With r²SCAN, we obtain for YMg2Ga (P4/mmm) a V/N of 22.3 Å³/atom. With r²SCAN, we obtain for Mg2IrPd (Fm-3m, #225) a V/N of 15.1 Å³/atom. With r²SCAN, we obtain for HgCd(SCN)4 (I-4, #82) a V/N of 20.5 Å³/atom. Calculations on BaSrBiF2 (I4mm) with r2SCAN+rVV10 yield a V/N of 25.4 Å³/atom. With r²SCAN, we obtain for Mg2CuSi2 (C2/m) a V/N of 16.5 Å³/atom. As measured, C12H10AgN3O5 (C2) has a volume of 10.43 Å³/atom (100 K, diffraction). Calculations on C12H10AgN3O5 (C2, #5) with r2SCAN+rVV10 yield a V/N of 9.9 Å³/atom. With r2SCAN+U, we obtain for Bi2NiRuO6 (P21/c) a V/N of 12.3 Å³/atom. Calculations on Ca2IrCu (Amm2, #38) with r²SCAN yield a V/N of 22.8 Å³/atom.